We ran rSCAN on B1 zirconium nitride and found that its cell volume per atom is 12 Å³/atom. When it is measured, the volume is 11.99 Å³/atom (diffraction).

When MgZnO2 (P4/mmm) (-3% uniaxial strain along [110]) is calculated with HSE06 hybrid DFT, the calculated bandgap is 3.4 eV. When MgZnO2 (alloy, P63mc) is measured, the band gap is 4.5 eV (film).

When BaZnSi3 (barium zinc silicide) (I-4m2, tetragonal) is calculated with DFT (PBEsol), the incompressibility is 70 GPa.

We ran DFT (PBEsol) on Mg3Mn2HgSe6 (P3m1) (remark: not the ground state) and found that its hole eff. mass (directional harmonic avg.) is 0.479 m0.

We ran B3PW91 on CuHgTlTe3 (copper mercury thallium telluride) (Cm, monoclinic) (on the lattice of CuHgInTe3) (remark: doubtful: the k-mesh, or the interpolation on it, may be too coarse) and found that its calculated bandgap is 0.2 eV.

We ran r2SCAN meta-GGA on Au5Al intermetallic (Cmmm, orthorhombic) and found that its enthalpy of formation is -0.1 eV atom⁻¹.

We ran HSE06 hybrid DFT on CsRbK2BeAs2 (R3m, rhombohedral) and found that its calculated minimum vertical band gap is 1.438 eV.

When Mn2CoIn intermetallic (F-43m, cubic) (-0.5% biaxial strain in the (111) plane) is calculated with CHGNet 0.3.0 (machine-learned potential) (remark: not the ground state; without LO-TO splitting), the highest optical phonon frequency at Γ is 203 1/cm.

We ran DFT-LDA on CdZn2S2Te (P3m1, trigonal) and found that its lowest optical phonon frequency at Γ (imaginary shown as negative) is 43.13 1/cm.

We ran MACE-MPA-0 (machine-learned potential) on MnFePtAl (F-43m) and found that its VRH shear modulus G is 63.97 GPa, its Hill Young's modulus EH is 171.7 GPa, its elastic stiffness constant C11 is 212.5 GPa, its elastic stiffness constant C12 is 166.0 GPa, its elastic stiffness constant C44 is 122.4 GPa and its ν_VRH is 0.342.

When Ge2SiC (P3m1) is calculated with HSE06 hybrid DFT (remark: without LO-TO splitting), the highest optical phonon frequency at Γ is 764 1/cm.

We ran Hartree-Fock on AgLiCdSiS4 (I-4) (remark: without LO-TO splitting) and found that its highest optical phonon frequency at Γ is 539 1/cm.